First-principles data

Rh₂SnW (No. 59); r²SCAN; volumetric mass density: 13.46 g/cm3; formation energy ΔEcp relative to the most competing phases: 281 meV per atom; cohesive energy: 5.59 eV per atom; N(EF): 0.45 per eV per atom
LiNb₂₄O₂₄ (No. 221), NM calculation; r²SCAN; ΔHf: -2.18 eV per atom
CoMn₃ (No. 71); r²SCAN; V/N: 12.9 Å³ per atom
Ag₂Bi₄Se₇ (No. 166); r2SCAN+rVV10; net spin moment: 0.00 μB/atom
Ag₅S₄Ti (No. 2); r2SCAN+rVV10; V/N: 18.8 Å³ per atom
C₂TiW (No. 166); r²SCAN; ΔHf: -0.50 eV per atom
Ti2W8Fe5 (P42/mnm); r²SCAN; calculated energy gap: 0.00 eV
H₃Mg₄NO₈Si₂ (101̄) surface (No. 8); r2SCAN+rVV10; surface formation energy: 0.90 J m⁻²
KMn4As3 (P4/mmm); r2SCAN+rVV10; ΔHf: -0.30 eV per atom
C₂NbV (No. 166), double counting: fixed, bands: pbesol, kelvin: 600; PBEsol+DMFT at 600 K with a fixed double counting; magnetic-ion contribution to the states at the poorer edge of the DMFT gap (0 if there is no gap or a wide band sets it): 0.00 %
MoN₅NbZr (No. 14); r²SCAN; net spin moment: 0.00 μB/atom
ordered In₀.₄Al₀.₆N (No. 194); r²SCAN; net spin moment: 0.00 μB/atom
CaSiSr (011) surface (No. 62); r²SCAN; surface formation energy: 0.49 J m⁻²
B₂CaO₆Te (No. 1); r²SCAN; calculated direct band gap: 4.25 eV
BaFeLaMoO₆ (No. 38); r2SCAN+U; volumetric mass density: 6.71 g/cm3
CdSe₂TeZn₂ (No. 9); r2SCAN+rVV10; ΔHf: -0.67 eV per atom
V2Be17 (R-3m); r²SCAN; volumetric mass density: 2.63 g/cm3; formation energy ΔEcp relative to the most competing phases: -6 meV per atom; cohesive energy: 4.03 eV per atom; N(EF): 0.16 per eV per atom
scandium sesquioxide (No. 71), NM calculation; r2SCAN+U; V/N: 12.5 Å³ per atom [observed: Sc2O3 (Ia-3): volume = 11.96 Å³/atom (diffraction)]
O₃VZn (No. 15); r2SCAN+U; volumetric mass density: 5.06 g/cm3; formation energy ΔEcp relative to the most competing phases: 29 meV per atom
CoMgS₂ (No. 11); r2SCAN+rVV10; net spin moment: 0.00 μB/atom
Ag₃Br₆Lu (No. 15); r2SCAN+rVV10; net spin moment: 0.00 μB/atom
InMg₂ (No. 194); the learned potential PET-MAD, at its own relaxed structure and not DFT's; V0 (MLIP-relaxed structure): 22.23 Å³ per atom; ML-potential energy of formation for structures optimised with the same potential: -0.113 eV per atom; energy relative to competing phases from a machine-learning potential at its own optimized geometries: 31 meV per atom
MoO₆SbSc (No. 7); r2SCAN+rVV10; net spin moment: 0.00 μB/atom
SrTaCu2As3 (C2/m); r²SCAN; calculated direct band gap: 0.39 eV
Ga₃NiO₃ (No. 150); r²SCAN; volumetric mass density: 6.85 g/cm3; formation energy ΔEcp relative to the most competing phases: 46 meV per atom; cohesive energy: 4.66 eV per atom; N(EF): 0.17 per eV per atom
B₃Fe₇ (101̄0) surface (No. 186); GGA-PBEsol; surface formation energy: 2.95 J m⁻²
B₂Nb₇ (No. 59); r²SCAN; volumetric mass density: 8.23 g/cm3; formation energy ΔEcp relative to the most competing phases: 26 meV per atom; cohesive energy: 6.75 eV per atom; N(EF): 0.86 per eV per atom
Bi6WO12 (R-3); r2SCAN+rVV10; ΔHf: -1.59 eV per atom
ZnMo6N6 (Fm-3m), along: 1 0 0; r²SCAN; σ_ideal for tension along a cube edge: 35.3 GPa; tensile strain at maximum stress: 16 %
Sc₄Si₃ (No. 15); r²SCAN (remark: the magnetic order is undecided); highest magnetic moment on any atom: 0.21 μB; magnetization: 0.09 T; absolute DOS spin polarization at EF: 32 %; E(lowest non-FM order) − E(FM): 0.0 meV per magnetic atom
Co₃NiSb₄ (No. 164); r²SCAN; calculated energy gap: 0.00 eV
Fe₃NiY₆ (No. 166); r²SCAN; net spin moment: 0.00 μB/atom